Compound & Symmetry & System & Theory & Remark & Result & lab value \\
\hline
ScZrRu2 & I4/mmm & - & vdW-DF2 & - & density of electronic states g(E) within roughly 0.4 eV on either side of the Fermi level 0.554 states/eV per atom & - \\
SnPbGe7Si & Cm, #8 & - & MACE-MPA-0 (machine-learned potential) & - & ΔEf 0.09 eV/atom & - \\
HfV2Al3In & Fmm2 & - & DFT-HSE06 & - & atomic volume 16.3 A^3/atom & - \\
Sr2ScSbO6 & I4/m, #87 & +1.6% equibiaxial strain in (110), other strain components zero & DFT-HSE06 & - & calculated energy band gap 5.35 eV & - \\
beta-yttrium disilicate & - & biaxially strained by +2% in the (001) plane & DFT-HSE06 & - & calculated Eg^dir 6.361 eV & - \\
Sc3Tl2InTe6 & C2/m, #12 & - & PET-OMat-S (machine-learned potential) & - & G_VRH 21.22 GPa; Hill-averaged Young's modulus 52.26 GPa; max. Γ phonon freq. (computed cell) 229.1 cm-1; energy relative to the composition-weighted average of ScInTe2 and ScTlTe2 in their R-3m forms 0.976 meV atom⁻¹; ν_VRH 0.231; longitudinal wave velocity of the polycrystalline aggregate 3.134 km s⁻¹ & - \\
Al5As4Sb & I-4, #82 & uniaxially strained by +1.6% along [001] & DFT-r2SCAN & - & atomic volume 24.2 A^3/atom & - \\
BaSrSe2O6 & R-3, #148 & - & DFT-HSE06 & - & atomic volume 18.1 A^3/atom & - \\
CsCl-type ruthenium aluminide & - & uniaxially strained by -4.5% along [111] & DFT-PBEsol & - & in-plane ρ0 × λ (⊥ c) 5.527 10⁻¹⁶ Ω m²; ρ × λ parallel to the c axis 5.487 10⁻¹⁶ Ω m²; strain energy per atom 33.79 meV atom⁻¹; σ_uniaxial (tensile > 0) -19.34 GPa & - \\
Sr8IrRu3 & Pm-3m, #221 & - & DFT-PBEsol & - & K0 37 GPa & - \\
LaY3Te4F4 & P2/m, #10 & - & DFT-r2SCAN & - & hole effective mass (harmonic mean over directions) 0.387 m0; max. Γ phonon freq. (computed cell) 401.1 cm-1 & - \\
GeSn2 & P3m1 & +3% uniaxial strain along [0001] & SevenNet-0 (machine-learned potential) & - & atomic volume 32.6 A^3/atom & - \\
Mo3RuN4 & P-3m1 & - & DFT-PBEsol & without LO-TO splitting & highest Γ-point phonon frequency 611 cm-1 & - \\
BaCuGaSn2 & I4mm, #107 & at the lattice parameters of BaPtGaSn2 & HISS & - & calculated energy band gap 0.00 eV & - \\
Ca2Pd3Au & R-3m, #166 & - & DFT-PBEsol & - & atomic volume 18.9 A^3/atom & - \\
Cd4HgSSe4 & R3m & +1.6% biaxial strain in the (0001) plane, other dimensions held & SOGGA & - & strain energy per atom 4.660 meV atom⁻¹; mean biaxial stress (tension positive) 1.868 GPa & - \\
AlIn3Ga2As2P4 & C2, #5 & - & PET-OMAD-S (machine-learned potential) & - & G_VRH 32.55 GPa; Hill-averaged Young's modulus 84.11 GPa; max. Γ phonon freq. (computed cell) 397.6 cm-1; energy relative to the composition-weighted average of In2GaAsP2 and Al2GaAsP2 in their I-4m2 forms 1.772 meV atom⁻¹; ν_VRH 0.292; empirical-model Hv 4.915 GPa & - \\
Cu2HgIn2S5 & Cm, #8 & - & DFT-HSE06 & - & atomic volume 22.4 A^3/atom & - \\
rock-salt zirconium carbide & - & biaxially strained by +1.5% in the (110) plane & MS2 & - & atomic volume 13.2 A^3/atom & unstrained ZrC (Fm-3m): volume = 12.98 Å³/atom (298 K, diffraction) \\
Cd2SeTe & I-42d, #122 & - & DFT-r2SCAN & - & atomic volume 31.9 A^3/atom & - \\
NiAu2CuSn2 & Immm, #71 & P = 8 GPa & DFT-HSE06 & without LO-TO splitting & highest Γ-point phonon frequency 212 cm-1 & - \\
ZrIrLiAl & F-43m, #216 & at the lattice parameters of ZrIrCuAl & HSE12s & without LO-TO splitting & highest Γ-point phonon frequency 431 cm-1 & - \\
SnPt3S8 & P-3m1, #164 & - & MVS & - & calculated Eg^dir 1.496 eV & - \\
AuAsTe4 & C2/m, #12 & P = 6 GPa & DFT-PBEsol & - & density of electronic states g(E) within roughly 0.2 eV on either side of the Fermi level 0.432 states/eV per atom & - \\
Cs2SiCl5I & I4mm & - & AM05 & - & atomic volume 32.9 A^3/atom & - \\
SrCdIn2Ge & I4mm, #107 & - & DFT-PBEsol & without LO-TO splitting & highest Γ-point phonon frequency 203 cm-1 & - \\
OsO2 & P42/mnm & +1.8% shear strain between [110] and [001] & DFT-PBEsol & doubtful: the average over energy may be far from the value at the Fermi level itself, and can even change the other way & density of electronic states g(E) within roughly 0.2 eV on either side of the Fermi level 0.512 states/eV per atom & - \\
wurtzite cadmium oxide & - & - & DFT-r2SCAN & - & lattice constant a 3.652 Å; unit-cell parameter c 5.626 Å; mass density 6.561 g/cm3; mean nearest-neighbor separation 2.190 Å; minimum first-shell coordination distance d_min of O 2.190 Å; longest O bond length in the first coordination shell 2.221 Å & CdO (cubic, Fm-3m): density = 8150 kg/m³, or 8.15 g/cm³ (298 K) \\
LaMoO4 & C2/c & - & vdW-DF2 & doubtful: it includes the strain energy of another functional's geometry & ΔEf -2.92 eV/atom & - \\
AgCu3Al2 & P3m1, #156 & - & sX-LDA & - & density of electronic states g(E) within roughly 0.2 eV on either side of the Fermi level 0.246 states/eV per atom & - \\
Y4Cu4O4SSe3 & P4mm, #99 & - & DD-RSH-CAM+SOC & - & calculated energy band gap 3.14 eV & - \\
Cs2SiS3 & C2/m, #12 & uniaxially strained by -1.5% along [010] & DFT-r2SCAN & - & lowest optical-branch frequency at the BZ center (negative for an imaginary mode) 29.91 cm-1; orientationally averaged electronic relative permittivity εr,∞ 3.289; isotropically averaged refractive index n(λ → ∞) 1.813 & - \\